Calculated properties

crystal  symmetry  case  measured  method  remark  result
Pt4S2Se5Te  No. 156  ε_biax = +1.5% in the (0001) plane, all other strains zero  -  LDA  -  theoretical band gap 0.00 eV
CaHfIrAl  No. 216  -  -  SCAN  doubtful  hole mass (harmonic mean over directions) 0.627 m_e
ordered Ta0.5Nb0.5P  No. 25  (010) plane strained biaxially by -1.5%  -  PET-OMat-S (machine-learned potential)  without LO-TO splitting  highest zone-center phonon 395 cm-1
Sc3Se2S2  No. 12  -  -  HSE06  without LO-TO splitting  highest zone-center phonon 322 cm-1
Hf4PdZn  Cmmm  -  -  HISS  -  density of states within about 0.2 eV of the Fermi level 0.287 states/eV per atom
Na3H2At  No. 139  ε_biax = +2% in the (001) plane, all other strains zero  -  MS-PBEl  -  energy relative to the unstrained cell 3.296 meV/atom; mean in-plane stress, positive in tension 1.069 GPa
AgSbTe2  No. 62  -  AgSbTe2 (alloy, Fm-3m): band gap 0.3 eV (optical reflectance)  r2SCAN  -  theoretical band gap 0.90 eV
MgHg3S2Te2  No. 160  (0001) plane strained biaxially by -2%  -  PBEsol  -  energy relative to the unstrained cell 5.788 meV/atom; mean in-plane stress, positive in tension -1.593 GPa